How well do first-principles methods describe TbNi2Si2 (I4/mmm)?

Lattice constant a
- calculated, DFT (PBEsol): 3.914 Å
- expt.: 3.952 Å (diffraction)

Volume
- calculated, MACE-MPA-0 (machine-learned potential): 15.26 Å³/atom
- calculated, r2SCAN meta-GGA: 14.82 Å³/atom
- calculated, DFT (PBEsol): 14.46 Å³/atom
- calculated, DFT (PBE): 15.12 Å³/atom
- expt.: 14.90 Å³/atom (diffraction)
- expt.: 14.95 Å³/atom (diffraction)

Lattice constant c
- calculated, DFT (PBEsol): 9.436 Å
- expt.: 9.542 Å (polycrystal, neutron powder diffraction)